Calculated properties

Pb3Sn2HgS6 in C2/m; PET-MAD-S 1.6 (machine-learned potential); average volume per atom: 26.2 Å³ per atom
Hf3PdCu2Zn3 in P-62m; DFT (PBEsol); average volume per atom: 15.6 Å³ per atom
Mo4NiGaC2 in P-6m2; SevenNet-0 (machine-learned potential); average volume per atom: 12.8 Å³ per atom
LuAgOSe in P4/nmm; DFT (PBEsol); average volume per atom: 17.1 Å³ per atom
K2PbTa2O7 in I4/mmm; HSE06 hybrid DFT; average volume per atom: 14.5 Å³ per atom
Ge5SSe2Te2 in R-3m, rhombohedral, at 3 GPa; r2SCAN meta-GGA; average volume per atom: 22.3 Å³ per atom
Ir8Ga in I4/mmm; r2SCAN meta-GGA; average volume per atom: 14.3 Å³ per atom
TlGaCl6 in C2, monoclinic; rev-vdW-DF2; average volume per atom: 25.6 Å³ per atom
Na2NiH4 in I4/mmm, tetragonal; DFT (PBEsol); average volume per atom: 9.6 Å³ per atom
huanzalaite (MgWO4), biaxially strained by -0.5% in the (001) plane; r2SCAN meta-GGA; average volume per atom: 10.9 Å³ per atom [experiment: unstrained MgWO4 (P2/c): volume 10.98 Å³/atom (diffraction)]
Al2TeS in P4/mmm, tetragonal; optB88-vdW; average volume per atom: 22.1 Å³ per atom
MnGaGe in P4/nmm, -2% biaxial strain in the (001) plane; SevenNet-l3i5 (machine-learned potential); average volume per atom: 14.9 Å³ per atom